With GW (G₀W₀@PBEsol), we obtain for GaBP₂ (P3m1) (biaxially strained by +0.5% in the (0001) plane) a calculated band gap of 1.03 eV.
Calculations on VNbO₄ (Cmmm) (ferromagnetic (001) sheets with alternating magnetization) with PBE+U (remark: doubtful) yield a density of states within about 0.4 eV of the Fermi level of 0.663 states/eV per atom.
Calculations on cubic BaTiO₃ (biaxially strained by +2% in the (111) plane) with DFT (LDA) yield a mean electron effective mass of 0.56 m_e. In experiments on unstrained BaTiO3 (phase not stated), the electron mass is 10 m_e (smallest effective mass, slightly oxygen-deficient).
Calculations on Be₁₂Ta (I4/mmm) with DFT-PBEsol yield a density of states within about 0.4 eV of the Fermi level of 0.182 states/eV per atom.
With DFT-PBE, we obtain for LaLuO₃ (P3m1) (biaxially strained by +1.2% in the (0001) plane) (remark: without LO-TO splitting) a highest zone-center phonon frequency of 514 cm-1.
With DFT-PBEsol, we obtain for BeAl (P6̄m2) a calculated band gap of 0.00 eV.
With DFT (LDA), we obtain for PbMnSe2 (I41/amd) (remark: doubtful: the gap is so narrow that the bands may be crossed or inverted) a calculated band gap of 0.09 eV.
Calculations on Cd2Hg2STe3 (Pm) (+2.4% biaxial strain in the (100) plane, other dimensions held) with DFT-PBEsol yield an energy relative to the unstrained cell of 10.44 meV/atom and a mean in-plane stress, positive in tension of 2.049 GPa.
Calculations on a sheet of PtPdSe2S2 (+0.5% uniaxial strain along a shortest lattice vector) with HSE06@PBE (remark: doubtful) yield an electron affinity of 4.26 eV.
With DFT-PBEsol, we obtain for a two-dimensional (2D) nanosheet of Ti₃SnS₈ a formation energy of -1.06 eV/atom.
Calculations on RuCoSi₄ (P4/mmm) (at a pressure of 8 GPa) with MACE-MPA-0 (machine-learned potential) yield a volume of 13.3 Å³/atom.
Calculations on cubic HfO2 (Fm-3m) with DFT-PBE yield a calculated smallest direct gap of 3.825 eV. Experimentally, HfO2 (monoclinic, P21/c) has a smallest direct gap of 5.61 eV (powder, 300 K, diffuse reflectance).
Calculations on ordered PtGe₀.₅Si₀.₅ (Pmma) with PET-OMat-S (machine-learned potential) yield a formation energy of -0.47 eV/atom.
Calculations on a two-dimensional (2D) nanosheet of ordered ReTe₁.₅S₀.₅ with DFT-PBEsol (remark: doubtful) yield a work function of 4.25 eV.
With DFT-r2SCAN, we obtain for Pd₃Ir₂NiSi₃ (Pm) a density of states within about 0.2 eV of the Fermi level of 0.466 states/eV per atom.
With DFT (LDA), we obtain for Al₃B₅N₈ (P3m1) a density of states within about 0.4 eV of the Fermi level of 0.191 states/eV per atom.